DFT results

Al2CuNi (space group P4/mmm, no. 123), (1 1 0) facet, 8.2 Å thick layer / PBE (remark: doubtful: it includes the strain energy of another functional's geometry) / surface energy 1.23 J/m2
ordered Cd0.5Hg0.5Te (space group P3m1, no. 156), Ga atom occupying a Hg lattice site (Ga_Hg), 1 of 9 replaced / PBE (remark: doubtful: it includes the strain energy of another functional's geometry) / substitution energy 0.22 eV
AgLiF4 (space group P2_1/c, no. 14), (0 0 1) facet, 4.0 Å thick layer / HSE06@PBE / calculated band gap 3.75 eV
IrSbS (space group Pmn2_1, no. 31) / SCAN / electron effective mass 0.50 m_e
IrRu5 (space group R32, no. 155), neutral Ru vacancy (V_Ru) (next to 3 Ir and 9 Ru), supercell size: 24 atoms, chemical potential limit: Ir-rich / PBEsol / formation energy 2.89 eV
Ag2AuSn (space group P3m1) / PBEsol (remark: doubtful) / density of states within about 0.4 eV of the Fermi level 0.313 states/eV per atom
Fe2PCl (space group P4mm, no. 99) / rev-vdW-DF2 (remark: doubtful) / density of states within about 0.2 eV of the Fermi level 0.727 states/eV per atom / mean Fermi velocity 2.390 10⁵ m/s
Pb6S3Se2Te (space group C2/m, no. 12) / PBEsol (remark: doubtful: the gap is so narrow that the bands may be inverted) / hole mass (harmonic mean over directions) 0.099 m_e
PtCuAl4 (space group P4/mmm), (101) surface, 6.7 Å film / PET-MAD-S 1.6 (machine-learned potential) / surface energy 1.32 J/m2
ordered Mg0.5Cd0.5Te0.75Se0.25 (space group C2, no. 5) / PBEsol / electron effective mass 0.13 m_e
cinnabar-type HgSe (space group P3121) / HSE06 / calculated smallest direct gap 1.325 eV [observed: HgSe (F-43m): band gap = 0.0 eV (zero-gap material)]
ordered CdI1.5Cl0.5 (space group R-3m, no. 166), ultrathin sheet, 2-layer slab / r²SCAN+D3(BJ) / mean distance to the nearest neighbour 2.871 Å / height between the outermost atoms 10.43 Å / mean spacing of the layers 6.886 Å
frohbergite (iron ditelluride), (0 1 0) facet, 15.4 Å thick layer / PBEsol / magnetic moment 0.21 μB/atom
bcc Fe (space group Im-3m), (001) surface, 17.0 Å film / r2SCAN / work function 3.74 eV [observed: work function = 4.67 eV ((001) face)]
V3TiO8 (space group Cm, no. 8) / HSE03 / magnetic moment 0.25 μB/atom
CuMnAl2 (space group P4/mmm, no. 123), (1 1 0) facet, 8.0 Å thick layer / PET-OMat-S (machine-learned potential) / surface energy 1.50 J/m2
ordered Mg0.25Zn0.75S0.5Se0.5 (space group P3m1, no. 156), (11-20) facet, 10.0 Å thick layer / HSE06 / electron affinity 3.30 eV
Cd5HgS2Se4 (space group P3m1), In substituting for Cd (site 4 of 5), 20% In / PBE / calculated gap between filled and empty levels 0.000 eV
ordered W0.5Mo0.5N (space group P3m1, no. 156) / PBEsol / volume 11.6 Å³/atom
Si4Ge3C (space group P-43m, no. 215), Al atom occupying a Si lattice site (Al_Si), 1 of 16 replaced / PET-OMat-S (machine-learned potential) / substitution energy -0.15 eV
tin(II) oxide (space group Pmn2_1, no. 31), ultrathin sheet, 4-layer slab / HSE06@PBE / ionization potential 5.52 eV [observed: SnO (P4/nmm): ionisation energy = 4.65 eV (film, p-type, measured in air, photoelectron spectroscopy in air)]
gray tin (elemental tin), (0 0 1) facet, 4.9 Å layer with hydrogen surface passivation / LDA / ionization potential 5.48 eV
AlGa2SbAs2 (space group Imm2, no. 44) / PBE (remark: doubtful: it includes the strain energy of another functional's geometry) / formation energy -0.28 eV/atom
LuZrAu4 (space group C2/m) / r2SCAN / density of states at the Fermi level 0.216 states/eV per atom
ordered AlP0.2As0.8 (space group Imm2, no. 44), (1 0 0) facet, 4.0 Å thick layer / RPBE / calculated smallest direct gap 2.140 eV
Sn4AgAuPd4 (space group Pm, no. 6), Sb atom occupying a Sn lattice site (Sb_Sn) (site 3 of 4), dopant: Sb, 12.5% / r2SCAN / density of states within about 0.4 eV of the Fermi level 0.302 states/eV per atom
InCu2LaO4 (space group P-1, no. 2), Sn atom occupying an In lattice site (Sn_In), 1 of 4 replaced / PW91 / calculated widest gap near the Fermi level 1.053 eV / calculated gap between filled and empty levels 0.000 eV
WTaS2Se2 (space group P3m1, no. 156), I atom occupying a Se lattice site (I_Se) (next to 3 W), 1 of 8 replaced / LDA (remark: doubtful: it includes the strain energy of another functional's geometry) / substitution energy 0.86 eV
LaYNb2O8 (space group C2), neutral La interstitial, 24-atom cell / PBEsol / largest shift of a host atom 0.400 Å
Na2BrF (space group P4/mmm) / PET-MAD-S 1.6 (machine-learned potential) / volume 20.5 Å³/atom
Hf2VC3 (space group Immm) / PBE (remark: doubtful: it includes the strain energy of another functional's geometry) / energy of mixing from HfC and VC in the Fm-3m structure 113.3 meV/atom
ordered Hf0.5Zr0.5N (space group P-6m2, no. 187) / optB88-vdW / density of states within about 0.4 eV of the Fermi level 0.265 states/eV per atom